Calculated properties

Within PET-OMat-S (machine-learned potential), PbSiGe₂ (space group Pmm2, #25) is found to have a cell volume per atom of 27 Å³ per atom.
Experimentally, MgMoO4 (C2/m) has a band gap of 4.97 eV (single crystal, optical absorption edge). Within HISS, wolframite-type MgMoO₄ (space group P2/c, #13) is found to have a calculated lowest direct band-gap energy E_dir of 4.653 eV.
Within r2SCAN, HgZnSn₂Sb₄ (space group I-4, #82) is found to have a frequency of the lowest Γ-point optical mode (negative values denote imaginary frequencies) of 33.33 cm-1.
LaMoN₂ (space group P4/mmm, #123) was studied in PBEsol, where its cell volume per atom equals 14 Å³ per atom.
MgZnSc₄O₈ (space group R3m, #160) was studied in vdW-DF-cx, where its calculated VBM–CBM gap equals 3.9 eV.
Within HSE06, Na₂AcYTe₂S₂ (space group P2/m, #10) (remark: doubtful: it includes the strain energy of another functional's geometry) is found to have an energy relative to the composition-weighted average of Na₂AcYS₄ and Na₂AcYTe₄ in their P2/m forms of 75.04 meV/atom.
Within LDA+SOC, IrAu₃ (space group I4/mmm, #139) is found to have a near-Fermi-level density of states (DOS, window half-width ≈ 0.2 eV) of 0.874 states/eV per atom and an average Fermi velocity of 2.254 10⁵ m/s.
Within MEAM (force field), FeSi-type PdAl is found to have a cell volume per atom of 14 Å³ per atom.
PdNiP (space group P-62m, #189) was studied in MACE-MPA-0 (machine-learned potential), where its cell volume per atom equals 13 Å³ per atom.
RbAg₃Te₂ (space group P-3m1, #164) ((0001)-plane biaxial strain: +0.8%) was studied in PBEsol, where its calculated VBM–CBM gap equals 1.4 eV.
Within PBEsol, V₂MoPd (space group P4/nmm, #129) is found to have a near-Fermi-level density of states (DOS, window half-width ≈ 0.2 eV) of 0.747 states/eV per atom, a Voigt–Reuss–Hill shear modulus of 52.19 GPa, a modulus of elasticity (Hill average) of 145.0 GPa, a single-crystal elastic constant C11 of 334.9 GPa, a single-crystal elastic constant C12 of 170.1 GPa and a single-crystal elastic constant C13 of 165.4 GPa.
kesterite-type Cu₂ZnSnS₄ (+3% uniaxial strain parallel to [001]) was studied in r2SCAN, where its frequency of the lowest Γ-point optical mode (negative values denote imaginary frequencies) equals 78.49 cm-1.